With GFN1-xTB (tight binding), we obtain for Si-II a density of states within about 0.2 eV of the Fermi level of 0.537 states/eV per atom and a mean Fermi velocity of 8.022 10⁵ m/s.
With DFT-r2SCAN, we obtain for CuSn4 [Ccce] ((010) plane strained biaxially by +1.5%) (remark: doubtful) a density of states within about 0.2 eV of the Fermi level of 0.422 states/eV per atom and an energy relative to the unstrained cell of 4.662 meV/atom.
With rev-vdW-DF2, we obtain for MgRuO3 [R-3] (lattice parameters set to MgFeO3 values) (remark: doubtful: the average over energy may be far from the value at the Fermi level itself, and can even change the other way) a density of states within about 0.2 eV of the Fermi level of 0.705 states/eV per atom.
With AM05, we obtain for OsNi2Si [Fm-3m] (lattice parameters set to FeNi2Si values) a density of states within about 0.2 eV of the Fermi level of 0.933 states/eV per atom, a mean Fermi velocity of 2.196 10⁵ m/s and a largest spin moment on one atom of 0.000 μB.
Calculations on NiAl2 [Immm] with DFT-PBE yield a density of states within about 0.2 eV of the Fermi level of 0.271 states/eV per atom and a mean Fermi velocity of 7.719 10⁵ m/s.
With DFT-PBE, we obtain for W2CoNi [P4/mmm] (remark: not the ground state) a density of states within about 0.2 eV of the Fermi level of 1.155 states/eV per atom, a mean Fermi velocity of 2.789 10⁵ m/s, a spin polarisation near the Fermi level of -0.46 %, a largest spin moment on one atom of 0.846 μB, an elastic constant C11 of 218.0 GPa and an elastic constant C12 of 358.5 GPa.
Experiment gives Co (Im-3m) an ordered moment of 1.7 μB (film, for Co). With revPBE, we obtain for bcc Co a density of states within about 0.2 eV of the Fermi level of 1.510 states/eV per atom, a mean Fermi velocity of 3.206 10⁵ m/s, a spin polarisation near the Fermi level of -80.74 % and a largest spin moment on one atom of 1.794 μB.
Calculations on AuSn8Sb [C222] (+1.5% biaxial strain in the (001) plane) with DFT-PBE yield a density of states within about 0.2 eV of the Fermi level of 0.491 states/eV per atom, an energy relative to the unstrained cell of 2.421 meV/atom and a mean in-plane stress, positive in tension of 0.881 GPa.
With DFT-PBE, we obtain for Rh [Fm-3m] (external pressure of 2.5 GPa) a density of states within about 0.2 eV of the Fermi level of 1.348 states/eV per atom and a mean Fermi velocity of 5.929 10⁵ m/s.
Calculations on W3GeSi5 [Fmm2] (-3% uniaxial strain along [001]) with WC (remark: doubtful) yield a density of states within about 0.2 eV of the Fermi level of 0.083 states/eV per atom.
Calculations on PbIrPAs [P3m1] (+2% equibiaxial strain in (0001), other strain components zero) with DFT (LDA) yield a density of states within about 0.2 eV of the Fermi level of 0.424 states/eV per atom and a mean Fermi velocity of 6.227 10⁵ m/s.
With DFT-PBE, we obtain for Rb3Bi2 [C2/c] (lattice parameters set to Cs3Bi2 values) a density of states within about 0.2 eV of the Fermi level of 1.061 states/eV per atom.
Calculations on TiNbS4 [R-3m] with DFT-PBE yield a density of states within about 0.2 eV of the Fermi level of 0.595 states/eV per atom.
Calculations on La3AlB [Pm-3m] with DFT-PBE yield a density of states within about 0.2 eV of the Fermi level of 1.039 states/eV per atom.
Calculations on CrCo3Tl2Se4 [P-4m2] (shear strain of +1.2% between the [110] and [001] directions) with rev-vdW-DF2 (remark: doubtful) yield a density of states within about 0.2 eV of the Fermi level of 0.517 states/eV per atom, a spin polarisation near the Fermi level of 40.56 %, a largest spin moment on one atom of 2.592 μB, an energy relative to the unstrained cell of 0.153 meV/atom and a shear stress of 0.204 GPa.
Calculations on Fe4CoNi5 [P4/mmm] with AM05 yield a density of states within about 0.2 eV of the Fermi level of 0.746 states/eV per atom, a spin polarisation near the Fermi level of -42.75 % and a largest spin moment on one atom of 2.480 μB.
Calculations on WMo [Cmmm] with DFT-PBE yield a density of states within about 0.2 eV of the Fermi level of 0.545 states/eV per atom.
Calculations on PtNi2Si6 [P-3m1] with rVV10 yield a density of states within about 0.2 eV of the Fermi level of 0.312 states/eV per atom.
Calculations on Pt6HgSn [R-3m] with DFT-PBE yield a density of states within about 0.2 eV of the Fermi level of 0.526 states/eV per atom.
With SCAN, we obtain for Ba3Al3SiGe2 [R32] ((0001) plane strained biaxially by +1.5%) a density of states within about 0.2 eV of the Fermi level of 0.505 states/eV per atom.
Calculations on Ti2ZrMoSi4 [Pm] (under uniaxial strain of -3% in the [001] direction) with PW91 yield a density of states within about 0.2 eV of the Fermi level of 0.599 states/eV per atom.
With rev-vdW-DF2, we obtain for Sc2AgAl [F-43m] a density of states within about 0.2 eV of the Fermi level of 1.435 states/eV per atom and a mean Fermi velocity of 1.501 10⁵ m/s.
With DFT-PBE, we obtain for LiZrNbAg [Pmm2] (+2% equibiaxial strain in (100), other strain components zero) a density of states within about 0.2 eV of the Fermi level of 1.017 states/eV per atom and a mean in-plane stress, positive in tension of 3.232 GPa.
With DFT-PBE, we obtain for Ag2NiSn [Pmn2_1] a density of states within about 0.2 eV of the Fermi level of 0.464 states/eV per atom.
With DFT-PBE, we obtain for cubic BaRuO3 a density of states within about 0.2 eV of the Fermi level of 0.443 states/eV per atom, a spin polarisation near the Fermi level of -5.69 % and a largest spin moment on one atom of 1.463 μB.
With DFT-r2SCAN, we obtain for Mn3InC [Pm-3m] a density of states within about 0.2 eV of the Fermi level of 0.511 states/eV per atom, a spin polarisation near the Fermi level of -26.21 % and a largest spin moment on one atom of 3.010 μB.
As measured, unstrained FeB (Pnma) has an ordered moment of 1.1 μB (for Fe, 4 K, magnetisation). With DFT-PBEsol, we obtain for FeB [Pnma] (under uniaxial strain of +0.5% in the [001] direction) a density of states within about 0.2 eV of the Fermi level of 0.796 states/eV per atom, a spin polarisation near the Fermi level of -77.30 %, a largest spin moment on one atom of 1.162 μB, an energy relative to the unstrained cell of 0.270 meV/atom and a uniaxial stress, positive in tension of 2.054 GPa.
When MnTe (NiAs type, P63/mmc) is measured, the ordered moment is 5 μB (for Mn). With DFT-PBEsol, we obtain for MnTe [P6_3/mmc] (remark: not the ground state) a density of states within about 0.2 eV of the Fermi level of 0.708 states/eV per atom, a spin polarisation near the Fermi level of -26.52 % and a largest spin moment on one atom of 3.584 μB.
With DFT-r2SCAN, we obtain for double perovskite Sr2TiMoO6 [Fm-3m] (lattice parameters set to Sr2MnMoO6 values) a density of states within about 0.2 eV of the Fermi level of 0.342 states/eV per atom.
With DFT-PBE, we obtain for KLaV2O6 [P4/mmm] a density of states within about 0.2 eV of the Fermi level of 0.305 states/eV per atom and a largest spin moment on one atom of 0.706 μB.
Calculations on NbWS2Se2 [P-6m2] (+3% equibiaxial strain in (0001), other strain components zero) with PBE+D3(BJ) yield a density of states within about 0.2 eV of the Fermi level of 0.453 states/eV per atom, an energy relative to the unstrained cell of 23.45 meV/atom and a mean in-plane stress, positive in tension of 6.446 GPa.
With DFT-r2SCAN, we obtain for L21 Ru2FeSn (remark: doubtful) a density of states within about 0.2 eV of the Fermi level of 0.463 states/eV per atom and a spin polarisation near the Fermi level of 15.34 %.